Computed values

According to evGW0@r2SCAN, AlAgSe2 in P3m1, No. 156 has a calculated minimum direct band gap of 2.220 eV. When AlAgSe2 (chalcopyrite, I-42d) is measured, the band gap is 2.55 eV.

According to r2SCAN, PbTiCa2O6 in Fm-3m, No. 225 has a calculated minimum direct band gap of 2.781 eV.

According to HSE06, GaCdAsS in R3m, No. 160 ((0001) in-plane biaxial strain of -2%) has a calculated minimum direct band gap of 1.469 eV.

According to QSGW, AlAsO4 in F-43m, No. 216 has a calculated minimum direct band gap of 9.561 eV.

According to HLE16, Cd6HfO8 in Fm-3m (on the lattice of Ca6HfO8) has a calculated minimum direct band gap of 1.462 eV.

According to DD-PBE0, anatase TiO2 in I41/amd has a calculated minimum direct band gap of 3.927 eV. Experiment gives it a smallest direct gap of 3.5 eV (anatase).

At the DD-RSH-CAM+SOC level, Ca3Te2Se in Immm, No. 71 shows a calculated minimum direct band gap of 3.263 eV.

According to M06-SX, O1-NiO2 in P-3m1, No. 164 (+1.6% [1-100] uniaxial strain) has a calculated minimum direct band gap of 3.230 eV.

At the PBEsol level, PtRb2Se2 in Immm, No. 71 ((100) in-plane biaxial strain of +2.4%) shows a calculated minimum direct band gap of 1.529 eV.

According to vdW-DF2, PtZrTiSe6 in P312, No. 149 has a calculated minimum direct band gap of 0.613 eV.

According to HSE06, InSc2N3 in Immm, No. 71 has a calculated minimum direct band gap of 2.905 eV.

At the HSE06 level, InMgCaNaBr6 in R3, No. 146 shows a calculated minimum direct band gap of 4.095 eV and a directionally averaged hole effective mass (harmonic mean) of 2.888 mₑ.

According to r2SCAN+SOC, YGa6AlN8 in P-42m has a calculated minimum direct band gap of 2.524 eV.

At the r2SCAN level, HfCs2Cl4Br2 in C2/m, No. 12 (+3% biaxial strain parallel to (100), zero out-of-plane strain) shows a calculated minimum direct band gap of 4.207 eV.

At the GW (G₀W₀@r2SCAN) level, Bi4O7 in P-1 (+2% biaxial strain in the (001) plane) shows a calculated minimum direct band gap of 2.596 eV. As measured, unstrained Bi4O7 (P-1) has a band gap of 1.82 eV (powder, UV-vis diffuse reflectance).

At the MN15 level, Ta2O5 in Pmmn, No. 59 (+3% [010] uniaxial strain) shows a calculated minimum direct band gap of 6.000 eV. In the lab, unstrained Ta2O5 (Amm2) shows a band gap of 4.0 eV (powder, diffuse reflectance).

At the TASK level, half-Heusler GaPtTa shows a calculated minimum direct band gap of 1.492 eV.

According to r2SCAN, AlIrTaLi in F-43m, No. 216 has a calculated minimum direct band gap of 1.621 eV.

At the DD-RSH-CAM level, CaAs2S3O in Cm, No. 8 shows a calculated minimum direct band gap of 2.272 eV.

At the LDA level, ordered W0.5Mo0.5O2 in R3m, No. 160 shows a calculated minimum direct band gap of 1.277 eV.

At the HSE06 level, Ga4N3P in Cm, No. 8 (cell parameters taken from Al4N3P) shows a calculated minimum direct band gap of 0.815 eV.

At the HSE06 level, NbNaS3 in R-3, No. 148 shows a calculated minimum direct band gap of 2.224 eV, a directionally averaged hole effective mass (harmonic mean) of 0.878 mₑ, an isotropic shear modulus μ (Hill approximation) of 15.42 GPa, an E_Hill of 40.65 GPa, a c11 of 80.89 GPa and a c12 of 37.97 GPa.

According to r2SCAN, YIn3Sb2Se6 in Cm, No. 8 has a calculated minimum direct band gap of 1.180 eV.

According to r2SCAN, HfSnGe2O8 in P2/m has a calculated minimum direct band gap of 2.144 eV.